Simulation summary

Calculations on Pb₂HfNbO₆ [P4mm] (P = 10 GPa) with DFT-PBE yield a D(E) averaged from about 0.2 eV below to about 0.2 eV above E_F of 0.374 states/eV per atom. Calculations on a free-standing 2D crystal of LuTlAsCl with r2SCAN+D4 (remark: doubtful) yield an ionization energy of 5.2 eV. With DFT-PBEsol, we obtain for Ti2VTa2C5 [R-3m] (+1.5% biaxial strain in the (0001) plane, other dimensions held) (remark: doubtful: the k-mesh, or the interpolation on it, may be too coarse) a D(E) averaged from about 0.2 eV below to about 0.2 eV above E_F of 0.359 states/eV per atom. With DFT-PBEsol, we obtain for SnSiO₄ [P2] a mean atomic volume of 15 Å³/atom. Calculations on Hf2ZrTiO8 [P-42m] (-0.75% biaxial strain in the (001) plane) with PET-OMat-S (machine-learned potential) yield a strain energy of 1.552 meV atom⁻¹ and a mean in-plane stress σ_∥ (positive = tensile) of -3.099 GPa. Calculations on InGaAl2O6 [R3] (-1.2% biaxial strain in the (0001) plane) with PBE+D3(BJ) (remark: doubtful) yield a harmonic average of the effective mass of holes over crystal directions of 1.636 m_0. Calculations on CdHgS₂ [P3m1] (-2% uniaxial strain parallel to [0001]) with PET-MAD-S 1.6 (machine-learned potential) yield a softest optical mode frequency at q = 0 (negative if unstable) of 28.80 cm⁻¹. With DFT-PBE, we obtain for Ru₅Pt₃Ag₂ [Cmmm] (+1.5% uniaxial strain parallel to [100]) a net spin moment of 0.1 Bohr magnetons per atom. Calculations on NaYBi₆ [P4/mmm] (+2.25% uniaxial strain parallel to [001]) with DFT-PBEsol yield a D(E) averaged from about 0.2 eV below to about 0.2 eV above E_F of 0.486 states/eV per atom, a strain energy of 0.887 meV atom⁻¹ and an applied uniaxial stress (σ > 0 for tension) of 0.639 GPa. Calculations on ScGaAlInO6 [R3] with DFT (LDA) yield a calculated energy gap of 3.3 eV. Calculations on NiIn2S4 [Fd-3m] (-2.25% uniaxial strain along [111]) with DFT-PBEsol yield a mean atomic volume of 20 Å³/atom. Calculations on MoPtS3Se [Pm] with rVV10 yield a formation energy of -0.3 eV/atom. Calculations on ScMnSi [P-62m] (ferromagnetic) with DFT-PBE yield a mean atomic volume of 16 Å³/atom. With PBE+D3(BJ), we obtain for AuBi₂ [Fm-3m] (using the AuIn₂ cell parameters) a D(E) averaged from about 0.2 eV below to about 0.2 eV above E_F of 0.224 states/eV per atom and an average band velocity magnitude at E_F of 14.37 10⁵ m/s. Calculations on NbPbC₂ [P-3m1] with rev-vdW-DF2 yield a D(E) averaged from about 0.2 eV below to about 0.2 eV above E_F of 0.369 states/eV per atom. Calculations on Sr₅Mn₄CO₁₃ [Pm] with DFT-r2SCAN yield a maximum atom-resolved spin moment of 3.730 Bohr magnetons. With DFT-PBE, we obtain for BaGe (barium monogermanide) [Cmcm] (+2% uniaxial strain parallel to [001]) a mean atomic volume of 34 Å³/atom. In experiments on unstrained BaGe (Cmcm), the volume is 32.45 Å³/atom (diffraction). With DFT-PBE, we obtain for double perovskite BYNO a mean atomic volume of 15 Å³/atom. In the lab, it shows a volume of 14.99 Å³/atom (diffraction). Calculations on CoNi3Si8 [Cmmm] with DFT-PBE yield a theoretical density of 4.830 g/cm^3, an avg. NN distance r_NN of 2.323 angstrom, a lattice parameter a of 7.646 angstrom, a b-axis length of 10.79 angstrom, a length of lattice vector c of 3.830 angstrom and a ⟨d⟩ from the Co site to its 8 NNs of 2.316 angstrom. With optB88-vdW, we obtain for Hg₂SeTe [R3m] a mean atomic volume of 34 Å³/atom. With DFT-r2SCAN, we obtain for KBiHf₂O₆ [P4/mmm] a theoretical density of 8.526 g/cm^3, an avg. NN distance r_NN of 2.201 angstrom, a lattice parameter a of 4.085 angstrom, a length of lattice vector c of 8.183 angstrom and a ⟨d⟩ from the Bi site to its 12 NNs of 2.777 angstrom. Calculations on Hf₂ZrS₆ [P-3m1] (shear strain of +4.5% between the [11-20] and [1-100] directions) with optB88-vdW yield a m_e* of 0.56 m_0. With PBEsol+D3, we obtain for Na₂Bi₂S₃Te [Cm] a m_e* of 0.21 m_0. Calculations on Ho2RhCoNi2 [Pnma] with DFT-PBE yield a mean atomic volume of 17 Å³/atom. Calculations on Mg₃ZnO₄ [Pm-3m] with DFT (LDA) (remark: doubtful; without LO-TO splitting) yield a highest Γ-point phonon frequency of 526 cm⁻¹. Calculations on LaCuOSe (lanthanum copper oxyselenide) [P4/nmm] (using the LaCuOS cell parameters) with DFT-HSE06 yield a calculated direct gap E_g,dir of 2.616 eV. As measured, unstrained LaCuOSe (P4/nmm) has a band gap of 2.8 eV (direct). With MACE-MPA-0+D3(BJ) (machine-learned potential), we obtain for GdScO₃ (gadolinium scandate) [P3m1] a formation energy of -3.6 eV/atom. Calculations on rutile TiO2 [P42/mnm] (+4.5% shear strain between [001] and [100]) with DFT-PBE yield a harmonic average of the effective mass of holes over crystal directions of 3.804 m_0, a strain energy of 7.774 meV atom⁻¹ and a σ_shear of 5.190 GPa. As measured, unstrained TiO2 (anatase, I41/amd) has a hole mass of 0.8 m_e. Calculations on TaP (tantalum phosphide) [P-6m2] (using the MoP cell parameters) with DFT-r2SCAN yield a D(E) averaged from about 0.2 eV below to about 0.2 eV above E_F of 0.153 states/eV per atom. With DFT (LDA), we obtain for W₄S₇Te [P3m1] (remark: doubtful: the gap is so narrow that the bands may be inverted) a m_e* of 0.45 m_0. Calculations on ThO₂ (thorium dioxide) [Fm-3m] with r2SCAN+D3(BJ)-ATM yield a harmonic average of the effective mass of holes over crystal directions of 1.226 m_0. With HSEsol, we obtain for cassiterite (tin dioxide) (+2% isotropic strain within the (110) plane) a calculated energy gap of 2.3 eV. As measured, unstrained SnO2 (P42/mnm) has a band gap of 3.6 eV (300 K, optical).